DFT results

compound & space group & system & expt. & functional & remark & result \\
\hline
calcite-type ferrous carbonate & - & - & ordered moment = 5 μB (calcite type, for Fe, neutron diffraction) & PBE & not the ground state & maximum spin magnetic moment on a single atom 3.394 μB \\
Sr4As2O & I4/mmm & - & - & PBEsol & - & directionally averaged hole effective mass (harmonic mean) 0.344 m_0 \\
AsNiSe & Immm, #71 & - & AsNiSe (jolliffeite, Pa-3): density = 7.1 g/cm³ (calculated from X-ray cell) & PBEsol & - & mass density 6.662 g/cm3; average nearest-neighbor distance 2.352 Å; lattice parameter a 3.347 Å; b 7.136 Å; cell length c 8.875 Å; average distance from the Se site to its 2 nearest neighbors 2.295 Å \\
AsNbP$_{3}$W & Cm, #8 & at 8 GPa & - & PBEsol & - & mean atomic volume 14.9 Å³/atom \\
barium sulphide & P6$_{3}$/mmc, #194 & ε = +2.4% along [1-100], all other strain components zero & - & PET-OMat-S (machine-learned potential) & - & elastic strain energy 3.919 meV per atom; σ (uniaxial, tension positive) 1.518 GPa \\
L12 NbRu$_{3}$ & Pm-3m, #221 & at 5 GPa & - & MACE-MPA-0 (machine-learned potential) & without LO-TO splitting & highest optical phonon frequency at Γ 173 cm^-1 \\
CaO$_{6}$SnSrTi & Pmmm, #47 & - & - & r2SCAN & - & directionally averaged hole effective mass (harmonic mean) 1.129 m_0 \\
Ga3P2Sb & P3m1 & - & - & revPBE+D3(BJ) & doubtful & G$_{VRH}$ 34.82 GPa; E$_{Hill}$ 89.49 GPa; elastic modulus C$_{11}$ 117.7 GPa; elastic modulus C$_{12}$ 55.50 GPa; elastic modulus C$_{13}$ 33.82 GPa; elastic modulus C$_{33}$ 143.3 GPa \\
CO$_{4}$Si & F-43m, #216 & - & - & PBE+rVV10L & - & G$_{VRH}$ 68.94 GPa; E$_{Hill}$ 183.3 GPa; elastic modulus C$_{11}$ 234.3 GPa; elastic modulus C$_{12}$ 152.2 GPa; elastic modulus C$_{44}$ 97.57 GPa \\
AlAsInP & P3m1, #156 & - & - & PBEsol & - & lattice parameter a 4.079 Å; cell length c 6.695 Å; mass density 4.265 g/cm3; average nearest-neighbor distance 2.436 Å; distance from indium to the closest atom in its first coordination shell 2.523 Å; longest In–neighbour distance in the first coordination sphere 2.633 Å \\
lead zirconium tin oxide Pb$_{2}$ZrSnO$_{6}$ & Pmm2, #25 & - & - & r2SCAN & - & ΔH$_{f}$ -2.14 eV atom⁻¹ \\
AlAsBiIn & Pm, #6 & - & - & r2SCAN & - & bulk modulus 50 GPa \\
post-perovskite calcium iridate & - & at 16 GPa & - & PBE & - & longest O–neighbour distance in the first coordination sphere 2.031 Å; volumetric strain -8.102 % \\
CdSnO2 & P4mm & - & - & r2SCAN+rVV10 & - & ΔH$_{f}$ -1.05 eV atom⁻¹ \\
C$_{6}$Si$_{3}$TaZr$_{2}$ & P3m1, #156 & - & - & PBEsol & doubtful: the average over energy may be far from the value at the Fermi level itself, and can even change the other way & electronic density of states near the Fermi level (within about 0.4 eV) 0.186 states/eV per atom \\
indium telluride In$_{7}$Te$_{10}$ & R32, #155 & -2.4% (11-20) biaxial strain & unstrained In7Te10 (R32): volume = 35.52 Å³/atom (diffraction) & PBEsol & - & mean atomic volume 34.4 Å³/atom \\